Compound & Symmetry & System & Method & Remark & Result & lab value \\
\hline
NiAgIn4 & #123 & - & SevenNet-0 (machine-learned potential) & - & K_0 60 GPa & - \\
AlAsO4 & #141 & - & HSE06+BSE & - & binding energy E_bind of the lowest momentum-direct exciton 0.571 eV; index of refraction n at a wavelength of 589 nm accounting for electron-hole attraction 1.899 & AlAsO4 (trigonal, P3121): refractive index 1.596 (at 589.6 nm) \\
Rh3PtGa2 & #10 & +1% biaxial strain in the (001) plane & MACE-MPA-0 (machine-learned potential) & - & lowest zone-center optical phonon frequency (negative if imaginary) 44.50 cm^-1 & - \\
CaIn2Te4 & #66 & - & GGA-PBEsol & - & average electron effective mass 0.27 mₑ & - \\
Ga4PAs2Sb & #160 & - & r²SCAN & - & calculated density 5.122 g cm⁻³; mean NN distance 2.445 angstrom; a-axis length 4.052 angstrom; c 39.77 angstrom; average of the 4 shortest interatomic distances from the Ga site 2.485 angstrom & - \\
khatyrkite (Al2Cu) & - & - & r²SCAN+rVV10 & - & average volume per atom 14.3 A^3/atom & volume 14.96 Å³/atom (diffraction) \\
Sb2Te3 & #62 & - & PET-OMat-S+D3(BJ) (machine-learned potential) & - & K_0 28 GPa & Sb2Te3 (R-3m): bulk modulus 44.8 GPa (single crystal) \\
R-phase BiFeO3 & - & -1% uniaxial strain along [0001] & PBEsol+SOC & - & largest atomic spin magnetic moment 3.636 μ_B; magnitude of the largest atomic orbital magnetic moment 0.025 μ_B & unstrained BiFeO3 (R3c): ordered moment 3.75 μB (for Fe) \\
TiCu2 & #191 & - & DFT-LDA & without LO-TO splitting & top zone-centre optical mode 256 cm^-1 & - \\
Ag6P2O6SeS & #146 & - & GGA-PBEsol & - & hole effective mass m_h* harmonically averaged over directions 0.773 mₑ & - \\
Zr3MnO & Pm-3m & -3% uniaxial strain along [110] & HSE & - & lowest zone-center optical phonon frequency (negative if imaginary) 151.4 cm^-1 & - \\
BiGaS3 & #11 & - & r²SCAN & - & E_form -0.58 eV/atom & - \\